Simulation summary

We ran DFT (LDA) on AlB₃As₄ (space group Imm2, No. 44) and found that its volume is 19.3 Å³/atom.

When Ba₂ZrSnO₆ (space group P4/mmm, No. 123) ((001) plane strained biaxially by +2.4%) is calculated with MACE-MPA-0 (machine-learned potential), the volume is 15.6 Å³/atom.

We ran DFT (PBE) on GeSi₂N₄ (space group P2₁/m, No. 11) ((001) plane strained biaxially by +0.8%) and found that its volume is 11.4 Å³/atom.

We ran DFT (PBE) on SnZr₂N₄ (space group Imma, No. 74) and found that its volume is 13.8 Å³/atom.

When W₂MoN₃ (space group Amm2, No. 38) ((010) plane strained biaxially by -3%) is calculated with DFT (PBE), the volume is 9.9 Å³/atom.

We ran AM05 on Sn₂BiNbO₆ (space group Amm2, No. 38) and found that its volume is 17.0 Å³/atom.

When ScInO3 (space group R32) is calculated with DFT (r2SCAN), the volume is 12.2 Å³/atom.

When Mg₂CdZnO₄ (space group P4/mmm, No. 123) ((001) plane strained biaxially by -1.5%) is calculated with DFT (LDA), the volume is 10.2 Å³/atom.

We ran PET-OMAD-S (machine-learned potential) on Sn₂Pb₅Si (space group R3m, No. 160) and found that its volume is 36.7 Å³/atom.

We ran revPBE on Sc₂PBr₃ (space group P4/mmm, No. 123) and found that its volume is 26.4 Å³/atom.

We ran PBE+D3(BJ) on Ga₆Al₂TeSe₇ (space group P3m1, No. 156) ((101̄0) plane strained biaxially by +1%) and found that its volume is 25.6 Å³/atom.

We ran DFT (PBE) on SiO₂ (space group Imma, No. 74) ((100) plane strained biaxially by +0.8%) and found that its volume is 19.2 Å³/atom. Measurements on unstrained SiO2 (P3221) find a volume of 12.56 Å³/atom (diffraction).

We ran DFT (PBE) on CdMgSSe (space group P3m1, No. 156) and found that its volume is 26.3 Å³/atom.

We ran DFT (r2SCAN) on Li2AuGa (space group F-43m) and found that its volume is 14.7 Å³/atom. Experiment gives it a volume of 14.81 Å³/atom (diffraction).

When ScPO₄ (space group I4̄, No. 82) is calculated with DFT (r2SCAN), the volume is 21.7 Å³/atom. Experimentally, ScPO4 (I41/amd) has a volume of 10.43 Å³/atom (diffraction).

We ran MACE-MPA-0 (machine-learned potential) on Hg₄SSeTe₂ (space group Pm, No. 6) (P = 1.5 GPa) and found that its volume is 31.8 Å³/atom.